Computed values

Ca6N2AsP (Pmn21) by rev-vdW-DF2 -> theoretical band-gap energy 0.99 eV
HfPtS2Te2 (Pm), Se substituting for S (next to 1 Hf and 2 Pt), 1 in 8 by rev-vdW-DF2 -> D(E) averaged from about 0.4 eV below to about 0.4 eV above E_F 0.241 states/eV per atom
MgCd2HgSe4 (Cm) by PET-MAD-S 1.6 (machine-learned potential) -> G_H 15.55 GPa, E_Hill 42.04 GPa
Ti2TaVO8 (titanium tantalum vanadium oxide) (P1, triclinic) by PBEsol -> D(E) averaged from about 0.4 eV below to about 0.4 eV above E_F 0.360 states/eV per atom, electron spin polarization in an energy window around E_F 83.04 %, largest on-site spin moment 1.589 Bohr magnetons
tetragonal HfO2, (100) surface, 8.9 Å film by HSE06@PBE -> theoretical band-gap energy 4.90 eV; vs expt.: bulk HfO2 (phase not stated): band gap 5.5 eV
InGa2AsSb2 (P3m1, trigonal), (11-20) surface, 4.4 Å film by r2SCAN+D4 -> electron affinity 3.81 eV
Sb4Se3Te3 (Pm, monoclinic), point defect Cl_Se (site 1 of 3), 16.7% Cl by PBE+D3(BJ) -> a 7.197 angstrom, b-axis length 4.266 angstrom, lattice constant c 9.763 angstrom, ⟨d⟩ from the doped site to its 3 NNs 2.910 angstrom, lattice volume change on a per-atom basis 0.864 %
BiSbSe2Te, point defect P_Te in a sheet, 1 in 7 by r2SCAN+D3(BJ)-ATM -> WF 5.76 eV
CdHg2ZnS4 (cadmium mercury zinc sulfide) (Amm2, orthorhombic) by PBEsol -> D_calc 6.211 g/cm³, average nearest-neighbor distance 2.430 angstrom, a 4.047 angstrom, b-axis length 8.130 angstrom, lattice constant c 11.49 angstrom, mean nearest-neighbour (NN) distance of cadmium for a coordination number of 4 2.500 angstrom
MnP-type PtSi, (001) surface, 5.9 Å film by PBEsol -> surface formation energy 1.69 J/m^2
Mo2S3Se (C2/m, monoclinic), two-dimensional structure, 2 layers by PBE+D3(BJ) -> E_vac − E_VBM 4.96 eV
CoFe (P-6m2) by MEAM (force field) -> volume 11.4 A^3/atom; vs expt.: CoFe (Pm-3m): volume 11.66 Å³/atom (diffraction)
V2N (I41/amd) by WC (remark: doubtful: it includes the strain energy of another functional's geometry) -> enthalpy of formation -1.00 eV per atom; vs expt.: V2N (P-31m): formation enthalpy -264.5 kJ/mol, or -0.9138 eV/atom (298 K)
PdAl2 intermetallic (Fm-3m, cubic), (111) surface, 13.7 Å film by PBE -> D(E) averaged from about 0.2 eV below to about 0.2 eV above E_F 0.409 states/eV per atom
BaSe2 (barium selenide) (C2/c, monoclinic) by LDA -> m_e* 0.14 mₑ
AgCuI2 (silver copper iodide) (P3m1, trigonal), (11-20) surface, 8.6 Å film by PBEsol -> average nearest-neighbor distance 2.578 angstrom, film thickness measured between the outermost atomic centers 7.353 angstrom, minimum interatomic distance 2.478 angstrom
ScInN2 (scandium indium nitride), (110) surface slab, about 9 Å thick ({100} on the underlying cubic axes) by HSEsol -> electron affinity 3.44 eV
orthorhombic perovskite BaTiO3 by RPBE -> theoretical largest E_g near the Fermi energy 2.166 eV, theoretical HOMO-LUMO energy gap ΔE_HL 2.166 eV; vs expt.: BaTiO3 (perovskite, P4mm): band gap 3.3 eV (approximate)
AlSb (I-4m2), neutral Sb vacancy, under +1.6% of biaxial strain in the (001) plane, 54-atom cell, Al-rich by r2SCAN+rVV10 (remark: doubtful: it includes the strain energy of another functional's geometry) -> formation energy 3.56 eV
CoCuGeSi (Pmn21, orthorhombic), (010) surface, 5.6 Å film by PBE -> D(E) averaged from about 0.2 eV below to about 0.2 eV above E_F 0.732 states/eV per atom
YInN2 (yttrium indium nitride) (P4/mmm, tetragonal) by r2SCAN -> D_calc 6.979 g/cm³, average nearest-neighbor distance 2.396 angstrom, mean nearest-neighbour (NN) distance of yttrium for a coordination number of 6 2.398 angstrom, mean nearest-neighbour (NN) distance of indium for a coordination number of 6 2.398 angstrom
Sr3CdF8 (strontium cadmium fluoride) (Pm-3m, cubic) by HSE06@PBE -> theoretical band-gap energy 7.08 eV
In2TeS (Pmn21) by PBEsol (remark: without LO-TO splitting) -> maximum zone-center phonon frequency (no LO-TO splitting) 291 1/cm
Cu3Al2 (C2/m), (001) surface, 15.5 Å film by LDA -> D(E) averaged from about 0.2 eV below to about 0.2 eV above E_F 0.294 states/eV per atom
TiSnO4 (I-4m2), Sb substituting for Sn, 1 in 5 by SevenNet-l3i5 (machine-learned potential) -> energy of substitution 1.00 eV
Zn7InS8 (Cm), close pair by r2SCAN+D3(BJ)-ATM -> theoretical largest E_g near the Fermi energy 1.246 eV, theoretical HOMO-LUMO energy gap ΔE_HL 0.366 eV
Mo4CoPtNi2 intermetallic (P4/mmm, tetragonal) by PBEsol -> D(E) averaged from about 0.4 eV below to about 0.4 eV above E_F 0.896 states/eV per atom, electron spin polarization in an energy window around E_F 5.99 %, largest on-site spin moment 0.773 Bohr magnetons
Li2BiNbO6 (lithium bismuth niobium oxide) (R3, rhombohedral) by PBE -> volume 11.4 A^3/atom
Ti3CrN4 (titanium chromium nitride) (C2/m, monoclinic) by optB88-vdW (remark: doubtful: it includes the strain energy of another functional's geometry) -> enthalpy of formation -1.83 eV per atom
Pb, (001) surface slab, about 7 Å thick, with Bi for the outermost Pb by PBE -> D(E) averaged from about 0.2 eV below to about 0.2 eV above E_F 0.628 states/eV per atom
orthorhombic SrCuO2, (001) surface, 6.0 Å film by PBE -> average nearest-neighbor distance 2.042 angstrom, film thickness measured between the outermost atomic centers 4.008 angstrom, minimum interatomic distance 1.852 angstrom
PtPdNi2Ge4 (platinum palladium nickel germanide) (Pm, monoclinic) by PBEsol -> volume 14.6 A^3/atom